Computed values

Calculations on Al3Si (Pm-3m) with DFT (r2SCAN) yield a mean atomic volume of 15 Å³/atom. Calculations on ZnBe₃Se₄ (P4̄3m, no. 215) with r²SCAN+rVV10 yield a mean atomic volume of 18 Å³/atom. Calculations on ZrTa₃C₄ (R3̄m, no. 166) with DFT (r2SCAN) yield a mean atomic volume of 12 Å³/atom. With DFT (r2SCAN), we obtain for Pt₂MnSi (Pmmm, no. 47) a mean atomic volume of 15 Å³/atom. With DFT (r2SCAN), we obtain for Sc₃MgO (Pm3̄m, no. 221) a mean atomic volume of 18 Å³/atom. With DFT (r2SCAN), we obtain for CuGaGeS₄ (I4̄, no. 82) a mean atomic volume of 20 Å³/atom. With r²SCAN+rVV10, we obtain for CaGeSe2 (R-3m) a mean atomic volume of 24 Å³/atom. Calculations on HgIn₄Te₃ (I4/mcm, no. 140) with r²SCAN+rVV10 yield a mean atomic volume of 28 Å³/atom. Calculations on KPd₂In₃ (Cmcm, no. 63) with r²SCAN+rVV10 yield a mean atomic volume of 24 Å³/atom. Calculations on Sr₄TiN₄ (P1̄, no. 2) with r²SCAN+rVV10 yield a mean atomic volume of 18 Å³/atom. Calculations on Ba2LaCu2NbO8 (I4/mcm) with r²SCAN+U yield a mean atomic volume of 14 Å³/atom. Calculations on LaPO4 (P21/c) with DFT (r2SCAN) yield a mean atomic volume of 13 Å³/atom. In the lab, it shows a volume of 12.79 Å³/atom (diffraction). Calculations on Mg₂Si₅N₈ (Cc, no. 9) with hybrid DFT (HSE06) yield a mean atomic volume of 11 Å³/atom. Calculations on Ti₈Al (Cmcm, no. 63) with DFT (r2SCAN) yield a mean atomic volume of 17 Å³/atom. Calculations on AgZnInTe₃ (Cc, no. 9) with r²SCAN+rVV10 yield a mean atomic volume of 32 Å³/atom. With DFT (r2SCAN), we obtain for LiNi₄Si (Cmmm, no. 65) a mean atomic volume of 10 Å³/atom. With DFT (r2SCAN), we obtain for SrAgGe (P6̄m2, no. 187) a mean atomic volume of 25 Å³/atom. Calculations on wurtsalt ZnZrN2 (P3m1) with DFT (r2SCAN) yield a mean atomic volume of 12 Å³/atom. With DFT (r2SCAN), we obtain for GeAs₂Te₄ (R3̄m, no. 166) a mean atomic volume of 29 Å³/atom. Calculations on OsSbSe (P2₁/c, no. 14) with r²SCAN+rVV10 yield a mean atomic volume of 20 Å³/atom. Calculations on CuInVO₅ (P2₁/c, no. 14) with r²SCAN+U yield a mean atomic volume of 12 Å³/atom. Calculations on Zn₃BeS₄ (R3m, no. 160) with HSE06+D3 yield a mean atomic volume of 18 Å³/atom. With r²SCANh, we obtain for NaErMo2O8 (I-4) a mean atomic volume of 12 Å³/atom. With r²SCAN+rVV10, we obtain for BaCaMgAs₂ (Cmc2₁, no. 36) a mean atomic volume of 28 Å³/atom.